According to DFT-LDA, GaAlNP (P3m1) (-1.2% uniaxial strain along [11-20]) has a calculated band gap E_g of 0.00 eV.
As measured, EuTiO3 (I4/mcm) has a saturation moment per atom of 1.346 μB (perovskite, slightly tetragonal at low temperature, powder, SQUID magnetometry). According to r2SCAN meta-GGA, EuTiO3 (I4/mcm) has a net magnetic moment μ of 1.39 μB/atom.
According to Stillinger-Weber (force field), Cd2SSe (R3m) (+3% biaxial strain in the (0001) plane) has a total energy per atom referenced to zero strain of 17.56 meV atom⁻¹ and a mean in-plane stress σ_∥ (positive = tensile) of 3.437 GPa.
Experiment gives WSi2 (I4/mmm) a = 3.212, c = 7.835 Å (MoSi2 type) and a density of 9.87 g/cm³ (tetragonal, theoretical density). At the DFT (PBE) level, tetragonal tungsten silicide shows an a-axis lattice constant of 3.230 Å, a unit cell dimension c of 7.868 Å, a density of 9.713 g/cm3, a ⟨d_NN⟩ of 2.612 Å and a minimum W–neighbor distance d_min of 2.629 Å.
At the DFT-LDA level, SnGeO2 (P4/nmm) (+1.6% biaxial strain in the (001) plane, other dimensions held) shows a total energy per atom referenced to zero strain of 5.222 meV atom⁻¹ and a mean in-plane stress σ_∥ (positive = tensile) of 3.636 GPa.
At the DFT (PBEsol) level, Cu4OS (P-43m) shows a calculated E_g (direct) of 1.098 eV.
At the DFT (PBEsol) level, MnPdGe (P-62m) shows a density of states N(E) averaged over approximately E_F ± 0.2 eV of 0.321 states/eV per atom, a spin polarization near the Fermi level of -36.34 % and a max. atomic spin moment m_s of 3.436 μ_B.
In experiments on GaP (F-43m), the band gap is 2.27 eV (zincblende, 300 K). According to r2SCAN+D3(BJ), zincblende gallium(III) phosphide (F-43m) has a calculated band gap E_g of 1.84 eV.
At the SevenNet-l3i5 (machine-learned potential) level, ScB3N4 (Cm) shows a formation energy per atom of -1.02 eV per atom.
As measured, unstrained Li2MnO2 (P-3m1) has a = 3.195, c = 5.303 Å (diffraction). According to DFT (PBEsol), Li2MnO2 (P-3m1) (+1.5% uniaxial strain along [0001]) has an a-axis lattice constant of 3.157 Å, a unit cell dimension c of 5.312 Å, a density of 3.650 g/cm3, a ⟨d_NN⟩ of 1.994 Å, a shortest bond length from Li to its first coordination sphere of 1.933 Å and a maximum first-shell bond length around lithium of 2.069 Å.
At the PBE+D3(BJ) level, CdBeH2F2 (Cmmm) shows an average volume per atom of 12.0 Å³/atom.
At the r2SCAN meta-GGA level, SiSn (Cm) (+1.5% biaxial strain in the (001) plane) shows a total energy per atom referenced to zero strain of 4.614 meV atom⁻¹ and a mean in-plane stress σ_∥ (positive = tensile) of 1.799 GPa.